Within PET-OMat-S (machine-learned potential), MgZn3S4 in P-43m is found to have a V/N of 20.9 Å3/atom.
Within DFT-PBE, Ta3W2C5 in Immm is found to have a V/N of 10.9 Å3/atom.
NiCu3 in Pmmm was studied in DFT-PBEsol, where its V/N equals 11.1 Å3/atom.
Within DFT (LDA), MgO in Fm-3m is found to have a V/N of 9.0 Å3/atom. Measurements on it find a volume of 9.28 Å³/atom (77 K, diffraction).
LaYTa2O8 in Cm was studied in DFT-PBEsol, where its V/N equals 15.7 Å3/atom.
ordered Mg0.75Zn0.25O in P4/mmm was studied in DFT-PBE, where its V/N equals 9.7 Å3/atom.
Within revPBE, ordered GaP0.5As0.5 in P3m1 is found to have a V/N of 23.0 Å3/atom.
Within PET-MAD-S 1.6 (machine-learned potential), ordered K0.25Rb0.75Bi2 in P-4m2 is found to have a V/N of 36.9 Å3/atom.
PtCu2Al2 in C2/m was studied in EAM (force field), where its V/N equals 13.8 Å3/atom.
Zn2CoGaN in P4/mmm was studied in PET-OMat-S (machine-learned potential), where its V/N equals 13.5 Å3/atom.
K5AuP2 in P63/mmc was studied in revPBE, where its V/N equals 34.9 Å3/atom. Experimentally, it has a volume of 32.18 Å³/atom (diffraction).
Nb2O5 in Pmmn was studied in PET-OMat-S (machine-learned potential), where its V/N equals 14.7 Å3/atom. Experimentally, Nb2O5 (C2/c) has a volume of 11.91 Å³/atom (diffraction).
Within DFT-PBEsol, FeCo in Pm-3m is found to have a V/N of 10.9 Å3/atom. In the lab, it shows a volume of 11.66 Å³/atom (diffraction).
Within DFT-PBEsol, Fe6Co4NiPt in C2/m is found to have a V/N of 11.4 Å3/atom.
InAl2PAs2 in Imm2 was studied in PET-OMat-S (machine-learned potential), where its V/N equals 24.4 Å3/atom.
KRbHg7 in P3m1 was studied in DFT-PBEsol, where its V/N equals 28.3 Å3/atom.
ordered Zn0.75Cd0.25S0.5Se0.25Te0.25 in Cm was studied in PET-MAD-S 1.6 (machine-learned potential), where its V/N equals 23.9 Å3/atom.
ordered Zr2In0.5Ga0.5 in P-6m2 was studied in DFT-PBE, where its V/N equals 21.2 Å3/atom.
Within MACE-MPA-0 (machine-learned potential), ZrSiN2O in Cc is found to have a V/N of 15.6 Å3/atom.
Within PET-OMat-S (machine-learned potential), Ba3Al3SiGe2 in R32 is found to have a V/N of 28.5 Å3/atom.
ordered AlSb0.75As0.25 in P-43m was studied in DFT-PBE, where its V/N equals 28.5 Å3/atom.
TaTi in Pm-3m was studied in PET-OMat-S (machine-learned potential), where its V/N equals 17.5 Å3/atom.
Al5BP6 in P31m was studied in DFT (LDA), where its V/N equals 18.4 Å3/atom.
Co2Pd in I4/mmm was studied in MEAM (force field), where its V/N equals 12.3 Å3/atom.
Within DFT-PBEsol, PtSn4 in Ccce is found to have a V/N of 23.4 Å3/atom. As measured, it has a volume of 23.39 Å³/atom (diffraction).
BeGeAsP in I212121 was studied in PBE+D3, where its V/N equals 18.8 Å3/atom.
ordered W0.5Mo0.5S2 in Pm was studied in PET-OMAD-S+D3(BJ) (machine-learned potential), where its V/N equals 16.3 Å3/atom.
ordered In0.5Ga0.5N in P-4m2 was studied in DFT-PBE, where its V/N equals 13.8 Å3/atom.
TaSi2 in I4/mmm was studied in DFT-PBE, where its V/N equals 14.8 Å3/atom. As measured, TaSi2 (P6422) has a volume of 14.47 Å³/atom (diffraction).
NaBiSn2O6 in R3 was studied in DFT-PBEsol, where its V/N equals 13.0 Å3/atom.
PbSiO4 in Pmn21 was studied in AM05, where its V/N equals 11.0 Å3/atom.
Within DFT-PBEsol, Ba2CdAs2 in Cmc21 is found to have a V/N of 31.4 Å3/atom. Experiment gives Ba2CdAs2 (Cmc21) a volume of 32.18 Å³/atom (150 K, diffraction).